First-principles data

DFT-r2SCAN predicts that InLiPI in R3m, No. 160 has a calculated band gap of 0.9 eV. PBE+D3(BJ) gives Hf2P3I3 in Pm, No. 6 (+1.6% (001) biaxial strain) a calculated band gap of 0.0 eV. HSE06@PBE gives HfZrGeSiO8 in I-4 (-0.8% biaxial strain in the (001) plane) a calculated band gap of 6.2 eV. vdW-DF-C09 gives β′-RuNb (pressure: 5 GPa) a calculated band gap of 0.0 eV. In experiments on SnRb2Cl6 (Fm-3m), the optical gap is 4.42 eV (powder, diffuse reflectance). DFT-PBEsol predicts that vacancy-ordered double perovskite SnRb2Cl6 has a calculated band gap of 2.4 eV. DFT-r2SCAN gives anticotunnite Na2S a calculated band gap of 2.9 eV. PBE0 predicts that ordered CdS0.5Se0.5 in P3m1, No. 156 has a calculated band gap of 2.5 eV. DFT-PBE predicts that the Sr-Mn-Pb compound SrMnPb2 in I4/mmm, No. 139 (lattice fixed to that of SrMnSn2) has a calculated band gap of 0.0 eV.